Simulation summary

MgZnSn2As4 [No. 82], Pb on the Sn site (Pb(Sn)) (site 1 of 2), substitution level 1/10 by r2SCAN meta-GGA => unit-cell parameter a 5.970 angstrom, c-axis lattice parameter 11.94 angstrom, ⟨d⟩ from the doped site to its 4 NNs 2.703 angstrom, volumetric strain based on volume per atom 0.534 %
Hf2GaN [No. 166], Zr on the Hf site (Zr(Hf)), substitution level 1/14 by r2SCAN meta-GGA => unit-cell parameter a 3.206 angstrom, c-axis lattice parameter 20.77 angstrom, ⟨d⟩ from the doped site to its 3 NNs 2.331 angstrom, volumetric strain based on volume per atom 0.303 %
CaAg2C2O6 [R-3], Na substituting for Ag, 1 in 8 by r2SCAN meta-GGA => unit-cell parameter a 5.183 angstrom, c-axis lattice parameter 17.70 angstrom, ⟨d⟩ from the doped site to its 3 NNs 2.371 angstrom, volumetric strain based on volume per atom -0.527 %
NaMoTl2F6 [No. 225] by DFT (PBEsol) => unit-cell parameter a 8.584 angstrom [experimental value: a = 8.64 Å (powder, X-ray diffraction)]
Ce2NiGa10 [I4/mmm] by DFT (PBEsol) => unit-cell parameter a 4.261 angstrom, c-axis lattice parameter 25.77 angstrom
Al4B4N7P [No. 6], Si on the B site (Si(B)) (site 3 of 4), 12.5% Si-doped by r2SCAN meta-GGA => unit-cell parameter a 5.717 angstrom, lattice parameter b 2.782 angstrom, c-axis lattice parameter 9.651 angstrom, ⟨d⟩ from the doped site to its 3 NNs 1.744 angstrom, volumetric strain based on volume per atom 3.954 %
Sn7Ge2Si5 [No. 44], Bi on the Sn site (Bi(Sn)) (site 6 of 7), substitution level 1/14 by r2SCAN meta-GGA => unit-cell parameter a 4.260 angstrom, lattice parameter b 4.286 angstrom, c-axis lattice parameter 42.56 angstrom, ⟨d⟩ from the doped site to its 4 NNs 2.813 angstrom, volumetric strain based on volume per atom 1.137 %
PbCdSn2S4 [No. 6] by r²SCAN+rVV10 => unit-cell parameter a 4.207 angstrom, lattice parameter b 4.036 angstrom, c-axis lattice parameter 11.37 angstrom, density 5.937 g/cm³, ⟨d_NN⟩ 2.623 angstrom, β angle of the conventional unit cell 96.89 degrees